Computed values

NbSi6C7 (R3m); PBE; E_form -0.14 eV per atom
Ge1 N8 Si3 Sn2 (Pm, No. 6), ε_biax = -3% in the (001) plane; SevenNet-l3i5 (machine-learned potential); mean atomic volume 12.6 Å3/atom
Mo1 S4 W1, free-standing 2D crystal, both in-plane lattice constants changed by +1%; HSE06; conduction band minimum below the vacuum level 4.29 eV
zinc-blende ZnS (F-43m), -1.5% biaxial strain in the (001) plane; Stillinger-Weber (force field) (remark: without LO-TO splitting); highest-frequency Γ mode without LO–TO splitting 478 1/cm; vs measured: unstrained ZnS (F-43m): highest zone-centre phonon 278 cm⁻¹ (at 16 K, by Raman scattering)